Simulation summary

Compound & Symmetry & System & Functional & Result & observed \\
\hline
spinel Cr2CuS4 & - & at 5 gigapascals & SevenNet-0 (machine-learned potential) & atomic volume 16.3 Å3/atom & Cr2CuS4 (Fd-3m) at ambient pressure: volume = 16.86 Å³/atom (diffraction) \\
Mg2CdCaSe4 & Cm & +3% biaxial strain in the (001) plane & PBE+D3 & hole eff. mass (directional harmonic avg.) 0.718 m0 & - \\
ScAlO3 & P4/mbm & - & rigid-ion Morse (force field) & lowest zone-centre optic mode frequency (negative when imaginary) -136.6 1/cm & - \\
GaIn3 & Cmmm & at 1 gigapascals & GGA-PBEsol & DOS within ~0.2 eV of EF 0.430 states/eV per atom & - \\